Simulation summary

2H-gallium phosphide | DFT (LDA) | theoretical smallest direct gap 1.273 eV; vs observed: GaP (P63mc): band gap = 2.19 eV (nanostructure, film, 10 K, photoluminescence excitation)
MgRh2O4 (Fd-3m), on the lattice of MgAl2O4 | DFT (PBEsol) | theoretical smallest direct gap 1.320 eV
2H-silicon carbide | DFT (LDA) | theoretical smallest direct gap 3.881 eV; vs observed: SiC (cubic, F-43m): smallest direct gap = 6.0 eV (300 K)
zinc blende boron phosphide (F-43m), -1% uniaxial strain along [111] | GFN1-xTB (tight binding) | theoretical smallest direct gap 3.101 eV; vs observed: BP (F-43m): smallest direct gap = 4.25 eV (film, photo- and electroreflectance)
β-magnesium silicide, +1% biaxial strain in the (110) plane, other dimensions held | hybrid DFT (HSE06) | theoretical smallest direct gap 2.409 eV; vs observed: unstrained Mg2Si (Fm-3m): smallest direct gap = 2.17 eV (roughly, at 77 K, by reflectivity)
antifluorite rubidium selenide (Fm-3m) | PBE+D3 | theoretical smallest direct gap 2.238 eV
Al<sub>2</sub>ScInN<sub>4</sub> (P4mm) | GW (G0W0 from PBE) | theoretical smallest direct gap 2.058 eV
diamond (carbon), at 20 GPa | HSE06@PBE | theoretical smallest direct gap 7.084 eV; vs observed: C (Fd-3m) at ambient pressure: smallest direct gap = 7.3 eV (ultraviolet reflectance with Kramers-Kronig analysis)